DFT results

With r²SCAN, we obtain for Mg₄ZnS₄Se (space group Cm) an average volume per atom of 22.6 Å3/atom. Calculations on Zn2SiSe4 (space group I-42d) with r²SCAN yield an average volume per atom of 23.3 Å3/atom. With HSE06+D3(BJ), we obtain for 1T-tantalum(IV) selenide an average volume per atom of 20.2 Å3/atom. Experimentally, TaSe2 (P63/mmc) has a volume of 21.75 Å³/atom (diffraction). With HSE06, we obtain for Zr₃SeS (space group Cmcm) an average volume per atom of 20.9 Å3/atom.